Mn6O7Zn (space group R-3) by r²SCAN+U -> largest local moment 4.24 μ_B, magnetic polarization J 0.00 T, energy gain of the FM state over the most stable alternative spin configuration -64.4 meV per magnetic atom
krausite (KFe(SO4)2·H2O) by r²SCAN+rVV10 -> largest local moment 3.95 μ_B, magnetic polarization J 0.00 T, energy gain of the FM state over the most stable alternative spin configuration -13 meV per magnetic atom
Gd2Pd2Sn (space group P4/mbm) by DFT-r2SCAN -> largest local moment 7.06 μ_B, magnetic polarization J 0.00 T, absolute spin polarisation at the Fermi level 0.0 %, energy gain of the FM state over the most stable alternative spin configuration -5 meV per magnetic atom
CoNaO2 (space group Pna21) by r²SCAN+rVV10 -> largest local moment 2.58 μ_B, magnetic polarization J 0.00 T, energy gain of the FM state over the most stable alternative spin configuration -215 meV per magnetic atom
GdSiZn (space group P-6m2) by DFT-PBE -> largest local moment 7.05 μ_B, magnetic polarization J 1.39 T, absolute spin polarisation at the Fermi level 19 %, energy gain of the FM state over the most stable alternative spin configuration 3 meV per magnetic atom
1T-MnO2 (space group P-3m1) by r²SCAN+rVV10 -> largest local moment 2.53 μ_B, magnetic polarization J 0.00 T, energy gain of the FM state over the most stable alternative spin configuration -0.6 meV per magnetic atom; vs expt.: MnO2 (rutile, P42/mnm): ordered moment = 2.34 μB (for Mn, neutron scattering)
O10PPbV3 (space group Pna21) by r²SCAN+U (remark: the magnetic order is undecided) -> largest local moment 0.78 μ_B, magnetic polarization J 0.11 T
CuFeO2 (space group I-42d) by DFT-r2SCAN -> largest local moment 3.48 μ_B, magnetic polarization J 0.00 T, energy gain of the FM state over the most stable alternative spin configuration -258 meV per magnetic atom; vs expt.: CuFeO2 (delafosite, R-3m): ordered moment = 4.4 μB (for Fe); CuFeO2 (delafossite, rhombohedral, R-3m): saturation moment per atom = 1.25 μB (powder, in a saturating field, 8 K, pulsed-field magnetization)
MnO3Te (space group P63mc) by r²SCAN+U -> largest local moment 4.24 μ_B, magnetic polarization J 0.00 T, energy gain of the FM state over the most stable alternative spin configuration -38.1 meV per magnetic atom
K2LiFeCl6 (space group P21/c) by r²SCAN+U+rVV10 -> largest local moment 3.97 μ_B, magnetic polarization J 0.00 T, energy gain of the FM state over the most stable alternative spin configuration -119.2 meV per magnetic atom
Sr4Fe3MoO12 (space group Cm) by r²SCAN+U -> largest local moment 3.79 μ_B, magnetic polarization J 0.00 T, energy gain of the FM state over the most stable alternative spin configuration -162 meV per magnetic atom
Cl4MoZn (space group C2/c) by r²SCAN+U+rVV10 -> largest local moment 2.80 μ_B, magnetic polarization J 0.00 T, energy gain of the FM state over the most stable alternative spin configuration -5 meV per magnetic atom
LaO6RhSb (space group P312) by DFT-r2SCAN -> largest local moment 0.52 μ_B, magnetic polarization J 0.09 T
K3Cu2Mn2F12 (space group C2/m) by DFT-r2SCAN -> largest local moment 3.80 μ_B, magnetic polarization J 0.31 T, absolute spin polarisation at the Fermi level 100 %, energy gain of the FM state over the most stable alternative spin configuration 7.5 meV per magnetic atom
EuO3Ti (space group I4/mcm) by DFT-PBE -> largest local moment 6.53 μ_B, magnetic polarization J 0.00 T, absolute spin polarisation at the Fermi level 0.0 %, energy gain of the FM state over the most stable alternative spin configuration -8 meV per magnetic atom; vs expt.: saturation moment per atom = 1.346 μB (perovskite, slightly tetragonal at low temperature, powder, SQUID magnetometry)
Cr5Li13O18 (space group C2/c) by r²SCAN+U+rVV10 (remark: the magnetic order is undecided) -> largest local moment 1.66 μ_B